{"compound": "SnGe2SeTe2", "space_group": "Immm", "method": "PBEsol", "ΔHf [eV atom⁻¹]": -0.19}
{"compound": "Bi2Sb4SeTe8", "space_group": "P3m1", "system": "+4.5% shear strain between [1-100] and [11-20]", "method": "r2SCAN+D4", "calculated band gap Eg [eV]": 0.24}
{"compound": "CaY2ZrO6", "space_group": "R3", "system": "+2.25% shear, axes [0001] and [11-20]", "method": "HSE06", "⟨dNN⟩ [Å]": 2.150, "minimum first-shell distance around Ca [Å]": 2.278, "maximum distance from Ca to its first-shell neighbors [Å]": 2.509}
{"compound": "chalcopyrite silver aluminum diselenide", "space_group": "I-42d", "system": "-1% uniaxial strain parallel to [001]", "method": "MACE-MPA-0 (machine-learned potential)", "average volume per atom [A^3/atom]": 25.3, "observed": "unstrained AgAlSe2 (I-42d): volume 23.83 Å³/atom (diffraction)"}
{"compound": "CsNaZn2P2", "space_group": "P4mm", "method": "HSE06", "ρ [g/cm3]": 3.898, "⟨dNN⟩ [Å]": 2.742, "unit cell dimension a [Å]": 4.129, "lattice constant c [Å]": 8.710, "mean bond length between the Zn site and its 4 nearest neighbours [Å]": 2.517}
{"compound": "ordered GeSe0.5Te0.5", "system": "ultrathin sheet, +3% uniaxial strain along the shortest lattice vector, other dimensions fixed", "method": "LDA", "calculated band gap Eg [eV]": 0.64}
{"compound": "Cs2SiCl5Br", "space_group": "I4mm", "method": "PET-MAD-S 1.6 (machine-learned potential)", "arithmetic mean of the Voigt and Reuss shear moduli [GPa]": 6.46, "Young's modulus E in the Hill approximation [GPa]": 16.26, "elastic stiffness constant C11 [GPa]": 22.15, "elastic stiffness constant C12 [GPa]": 4.63, "elastic stiffness constant C13 [GPa]": 7.90, "elastic stiffness constant C33 [GPa]": 15.90}
{"compound": "MgPtPd2", "space_group": "P4/mmm", "method": "r2SCAN", "average volume per atom [A^3/atom]": 15.2}
{"compound": "PtTe2", "space_group": "P63mc", "method": "RPA@r2SCAN", "ΔHf [eV atom⁻¹]": -0.40, "observed": "PtTe2 (P-3m1): formation enthalpy -14 kcal/mol (298 K)"}
{"compound": "AuVS2", "space_group": "R-3m", "system": "at 5 GPa", "method": "v2-sregTM", "density of electronic states g(E) within roughly 0.2 eV on either side of the Fermi level [states/eV per atom]": 0.470, "mean carrier speed at the Fermi energy [10⁵ m/s]": 3.588}
{"compound": "GaAl4BAs6", "space_group": "P3m1", "method": "PBEsol", "average volume per atom [A^3/atom]": 21.4}
{"compound": "stibnite antimony(III) sulfide", "space_group": "Pnma", "system": "+1.5% uniaxial strain parallel to [001]", "method": "rev-vdW-DF2", "calculated band gap Eg [eV]": 1.23, "observed": "unstrained Sb2S3 (Pnma): band gap 1.7 eV (0 K)"}
{"compound": "ordered MgSe0.125Te0.875", "space_group": "Pmm2", "system": "+1.5% uniaxial strain parallel to [010]", "method": "PBEsol", "average volume per atom [A^3/atom]": 32.5}
{"compound": "Pb2Se3", "space_group": "R-3c", "system": "biaxially strained by +0.5% in the (0001) plane", "method": "r2SCAN+rVV10", "density of electronic states g(E) within roughly 0.2 eV on either side of the Fermi level [states/eV per atom]": 0.806, "energy difference ΔE with respect to the unstrained lattice [meV/atom]": 0.190, "mean in-plane normal stress in the tension-positive convention [GPa]": 0.218}
{"compound": "TaWMo2S8", "space_group": "Cm", "method": "r2SCAN+D3(BJ)", "ΔHf [eV atom⁻¹]": -1.08}
{"compound": "ZrRuSi4C6", "space_group": "Pmm2", "method": "MACE-MPA-0 (machine-learned potential)", "remark": "without LO-TO splitting", "highest phonon wavenumber at q = 0 (without LO–TO splitting) [cm-1]": 786}